DFT results

r2SCAN+rVV10 predicts that the orthorhombic AgCs3F4 (100) surface (Immm) (10.1 Å thick) has an ionization potential of 3.11 eV.
DFT-r2SCAN gives the orthorhombic Au2Se4SnSr (010) surface (I222) (19.7 Å thick) an ionization potential of 5.52 eV.
TASK predicts that an atomically thin sheet of monoclinic Ga2SSe (Cm) (number of layers: 1) (remark: doubtful) has an ionization potential of 6.20 eV.
HSEsol gives a neutral As-site vacancy in a sheet of As2Ge2Sr (supercell size: 35 atoms) (remark: doubtful) an ionization potential of 4.66 eV.
HSE12 gives the (001) surface of ZnAs2 (P21/c) (7.8 Å film) an ionization potential of 5.17 eV.
DFT-PBEsol predicts that the (100) surface of BaMgBi2 (P4/nmm) (4.7 Å film) has an ionization potential of 3.21 eV.
HSE12 gives the monoclinic CaCl6CsMn (100) surface (C2) (3.5 Å thick) an ionization potential of 8.08 eV.
rVV10 gives an atomically thin sheet of monoclinic Br6Ca2Mn (C2/m) (2-layer stack) an ionization potential of 6.36 eV.
DFT-r2SCAN predicts that the (11-20) surface of In2Ga3PSb4 (R3m) (6.5 Å film) has an ionization potential of 5.00 eV.
r2SCAN+rVV10 predicts that an atomically thin sheet of monoclinic NiC4N2H8O4 (C2/m) (number of layers: 1) has an ionization potential of 5.36 eV.
DFT (LDA) gives the orthorhombic MgSe2TeZn2 (100) surface (Imm2) (4.1 Å thick) an ionization potential of 6.18 eV.
DFT-r2SCAN gives the monoclinic N2Se2Sr5 (100) surface (C2/m) (11.5 Å thick) an ionization potential of 3.33 eV.
DFT-HSE06 gives the monoclinic Cu2HfS4Tl2 (010) surface (C2/m) (3.7 Å thick) an ionization potential of 5.77 eV.
DFT-HSE06 gives neutral Sn on the Cu site in a sheet of Br6Cu2Sn (supercell size: 36 atoms) an ionization potential of 5.43 eV.
DFT-HSE06 gives the orthorhombic Hg3STe2 (100) surface (Cmc21) (20.0 Å thick) an ionization potential of 5.44 eV.
TM predicts that the monoclinic O3SrTi (010) surface (P21/m) (5.8 Å thick) has an ionization potential of 5.09 eV. Experimentally, O3SrTi (cubic perovskite, Pm-3m) has an ionisation energy of 7.5 eV ((001) face, photoelectron spectroscopy).
r2SCAN+SOC gives the chalcopyrite N2SnZn (110) surface (I-42d) (6.7 Å thick) an ionization potential of 5.59 eV.
DFT-HSE06 gives a sheet of PtS2 an ionization potential of 7.02 eV.
BEEF-vdW predicts that the monoclinic BaClN3 (010) surface (P21/m) (8.9 Å thick) has an ionization potential of 6.00 eV.
PBEsol+D3(BJ) predicts that the monoclinic Be2Te3Zn (010) surface (Cc) (18.3 Å thick) has an ionization potential of 5.18 eV.
DFT-r2SCAN gives the rutile O2Sn (101) surface (P42/mnm) (8.0 Å thick) an ionization potential of 7.47 eV. Experimentally, O2Sn (P42/mnm) has an ionisation energy of 7.9 eV.
r2SCAN-L predicts that the (101) surface of LaTeSe2O (P4/nmm) (7.9 Å film) has an ionization potential of 4.18 eV.
rev-vdW-DF2 predicts that the monoclinic AsBaF (010) surface (C2/m) (6.7 Å thick) has an ionization potential of 2.75 eV.
HISS predicts that the orthorhombic Al5As3Sb2 (010) surface (Imm2) (10.4 Å thick) has an ionization potential of 5.78 eV.
DFT-HSE06 predicts that the orthorhombic BaCrO4 (100) surface (Cmcm) (7.7 Å thick) has an ionization potential of 8.16 eV.
DFT (LDA) predicts that the monoclinic Al4As3InP2 (010) surface (Cm) (8.0 Å thick) has an ionization potential of 5.57 eV.
DFT-HSE06 predicts that the trigonal CrF6MgRb (11-20) surface (P312) (7.8 Å thick) has an ionization potential of 8.25 eV.
DFT-r2SCAN gives the hexagonal CSi3 (11-20) surface (P-6m2) (6.8 Å thick) an ionization potential of 5.02 eV.
DFT-HSE06 gives the cubic CrF6Na (001) surface (Fm-3m) (8.1 Å thick) an ionization potential of 10.21 eV.
HSE12 predicts that the rhombohedral BaBi2Li4 (10-10) surface (R-3m) (5.6 Å thick) (remark: doubtful: the cells may differ in a second way, such as a distortion that only some of them made, so their differences needn't come from the stated change) has an ionization potential of 3.40 eV.
DFT-r2SCAN predicts that the (11-20) surface of In4GaAsSb4 (R3m) (6.7 Å film) has an ionization potential of 4.88 eV.
DFT (LDA) gives the trigonal CsF6HgLi (11-20) surface (P312) (8.2 Å thick) (remark: doubtful: the cells may differ in a second way, such as a distortion that only some of them made, so their differences needn't come from the stated change) an ionization potential of 7.74 eV.